Calculated properties

- zirconium disulfide (space group No. 166), under 1 GPa pressure: HSE06+D3(BJ) average volume per atom 21.4 Å3/atom
- LuNi4Sn (space group No. 65): PET-OMat-S (machine-learned potential) average volume per atom 14.9 Å3/atom; vs measured: LuNi4Sn (F-43m): volume 14.18 Å³/atom (diffraction)
- sulfur (space group No. 20), (001)-plane biaxial strain: -1.5%: HSE06+D3 calculated minimum direct band gap 2.916 eV, energy difference ΔE with respect to the unstrained lattice 0.679 meV per atom, avg. in-plane stress (+ = tension) -0.201 GPa
- PbGe8Si3 (space group No. 156), under 2 GPa pressure: r²SCAN minimum optical phonon frequency ω_min at the Γ point (imaginary modes negative) 32.68 1/cm
- TiNbAl2 (space group No. 123): PBEsol formation enthalpy -0.38 eV atom⁻¹
- Cs2AgAs (space group No. 63), (001)-plane biaxial strain: +4.5%: HSE06 calculated minimum direct band gap 1.612 eV
- MgInAlSeS3 (space group No. 1): PBEsol average volume per atom 24.3 Å3/atom
- InGaN2 (space group No. 166), under 6 GPa pressure: HSE06 calculated minimum direct band gap 2.011 eV; vs measured: In0.5Ga0.5N (alloy, wurtzite, P63mc): band gap 1.75 eV (film, 295 K, optical absorption)
- TiIrPt2 (space group P4/mmm): PBEsol bulk modulus B0 289 GPa
- cubic perovskite strontium metasilicate, -1.6% [110] uniaxial strain: RS-DDH calculated minimum direct band gap 6.179 eV
- BaMgAu (space group No. 129): r²SCAN+rVV10+SOC (remark: doubtful: it relaxed to a cell whose proportions differ from the given one's by over 8%) formation enthalpy -0.57 eV atom⁻¹
- TaRh (space group P4/mmm): r²SCAN DOS within ~0.2 eV of EF 0.723 states/eV per atom, Fermi-surface average of vF 6.412 10⁵ m/s, intraband plasma frequency ωp (isotropic average) 7.487 eV, ab-plane unscreened plasma frequency 7.422 eV, c-axis unscreened plasma energy 7.614 eV, directionally averaged resistivity–mean free path product 6.305 10⁻¹⁶ Ω m²
- SiSn (space group No. 187), (0001)-plane biaxial strain: +1.6%: r²SCAN average volume per atom 27.9 Å3/atom
- NbNi2 (space group No. 69): PBEsol (remark: doubtful: it relaxed to a cell whose proportions differ from the given one's by over 8%) average volume per atom 12.8 Å3/atom
- Pb3Ga2O6 (space group No. 139): HSE06 calculated band gap 2.45 eV
- Sc2S2Se (space group No. 71): LDA bulk modulus B0 63 GPa
- Y4S4TeSe (space group No. 12): BEEF-vdW CBM effective mass 0.47 m_e
- sodium bismuth sulfide (space group No. 6): B1WC (remark: doubtful) calculated minimum direct band gap 0.829 eV; vs measured: NaBiS2 (alloy, Fm-3m): band gap 1.4 eV (nanostructure, optical absorption)
- CoPt8 (space group No. 139): HSE06 DOS within ~0.2 eV of EF 0.596 states/eV per atom, spin polarization near the Fermi level -2.63 %, highest spin moment of any atom 2.520 μ_B
- ZnAt2 (space group No. 164): r²SCAN+rVV10 formation enthalpy -0.62 eV atom⁻¹
- Ba4CaO5 (space group No. 87): PBEsol average volume per atom 19.2 Å3/atom
- KNa2InCl6 (space group No. 148): PBEsol CBM effective mass 0.69 m_e
- Rb2PtF4Cl2 (space group I4/mmm): r²SCAN formation enthalpy -2.07 eV atom⁻¹
- NaScPb2O6 (space group No. 146), (10-10)-plane biaxial strain: +0.5%: PBEsol energy difference ΔE with respect to the unstrained lattice 0.356 meV per atom, avg. in-plane stress (+ = tension) 0.854 GPa